Simulation summary

Task: estimate the MACE-MPA-0 (machine-learned potential) result for hexagonal SiO2 in P6322 (at 2 GPa).
Answer: volume 15.5 Å³ per atom
As measured, SiO2 (P3221) at ambient pressure has a volume of 12.57 Å³/atom (diffraction).

Q: What does rev-vdW-DF2 give for hexagonal WNbSe4 in P-6m2?
A: The volume is 21.3 Å³ per atom.

Q: What does DFT (r2SCAN) give for monoclinic Fe2NiPtB4 in Pm (remark: doubtful)?
A: The volume is 8.8 Å³ per atom.

Q: What does DFT (PBE) give for tetragonal Sr2GaSbO6 in P4/mmm?
A: The volume is 12.9 Å³ per atom.

Task: estimate the DFT (r2SCAN) result for Sn7Si in P3m1 (+0.75% biaxial strain in the (0001) plane).
Answer: volume 33.7 Å³ per atom

Task: estimate the DFT (PBE) result for TiO in Pm-3m.
Answer: volume 11.3 Å³ per atom
As measured, TiO (Fm-3m) has a volume of 9.89 Å³/atom (diffraction).

Task: estimate the DFT (PBE) result for Ti2V2Si3Ge in Pm (+2% uniaxial strain along [010]).
Answer: volume 14.5 Å³ per atom

Task: estimate the Stillinger-Weber (force field) result for wurtzite ZnTe in P63mc.
Answer: volume 28.4 Å³ per atom
In the lab, it shows a volume of 27.59 Å³/atom (diffraction).

Q: What does PET-MAD-S 1.6 (machine-learned potential) give for AgCu3InBi in P-6m2?
A: The volume is 18.0 Å³ per atom.

Task: estimate the DFT (PBEsol) result for cubic HfH2.
Answer: volume 8.6 Å³ per atom
As measured, HfH2 (I4/mmm) has a volume of 8.77 Å³/atom (diffraction).

Q: What does DFT (PBE) give for Cu?
A: The volume is 11.9 Å³ per atom.
Experimentally, Cu (Fm-3m) has a volume of 11.83 Å³/atom (diffraction).

Task: estimate the DFT (PBEsol) result for tetragonal KLaZrO4 in P4/nmm.
Answer: volume 15.7 Å³ per atom

Task: estimate the MACE-MPA-0+D3(BJ) (machine-learned potential) result for MgTiO3 in C2/m.
Answer: volume 10.6 Å³ per atom
Measurements on MgTiO3 (R-3) find a volume of 10.25 Å³/atom (diffraction).

Task: estimate the DFT (PBE) result for tetragonal SnGe2Te3 in I4/mmm.
Answer: volume 29.0 Å³ per atom

Task: estimate the MACE-MPA-0 (machine-learned potential) result for rhombohedral YSc2In2N5 in R-3m ((0001) biaxial strain, ε = -0.5%).
Answer: volume 12.6 Å³ per atom

Task: estimate the DFT (PBE) result for L10 CoPt in P4/mmm (AFM stacking of FM (001) layers).
Answer: volume 13.4 Å³ per atom
Experiment gives CoPt (P4/mmm) a volume of 13.34 Å³/atom (diffraction).

Q: What does PET-OMAD-S (machine-learned potential) give for cubic Cs2AgInCl6 ((001) biaxial strain, ε = +4.5%)?
A: The volume is 29.6 Å³ per atom.
As measured, unstrained Cs2AgInCl6 (Fm-3m) has a volume of 28.68 Å³/atom (213 K, diffraction).

Q: What does CHGNet 0.3.0 (machine-learned potential) give for rhombohedral NaLiClI in R3m (at 0.5 GPa)?
A: The volume is 24.6 Å³ per atom.

Q: What does DFT (PBE) give for hexagonal Mg3FeAl9As5 in P-62m?
A: The volume is 17.9 Å³ per atom.

Q: What does DFT (PBEsol) give for SrCu2Sb2 in P4/nmm (-0.5% biaxial strain in the (001) plane)?
A: The volume is 21.7 Å³ per atom.

Q: What does r²SCAN+rVV10 give for WSnS4 in Pmma (+1% uniaxial strain along [010]) (remark: doubtful: it relaxed to a cell whose proportions differ from the given one's by over 8%)?
A: The volume is 21.4 Å³ per atom.

Task: estimate the PET-MAD-S 1.6 (machine-learned potential) result for tetragonal KLaZrTiO6 in I-4 ((001) biaxial strain, ε = +1.5%).
Answer: volume 13.1 Å³ per atom

Q: What does PET-OMAD-S (machine-learned potential) give for hexagonal close-packed Ba?
A: The volume is 58.3 Å³ per atom.
Experimentally, Ba (Im-3m) has a volume of 63.44 Å³/atom (300 K, diffraction).

Q: What does PET-OMat-S (machine-learned potential) give for monoclinic ZrO2?
A: The volume is 12.0 Å³ per atom.
Experiment gives ZrO2 (P21/c) a volume of 11.73 Å³/atom (298 K, diffraction).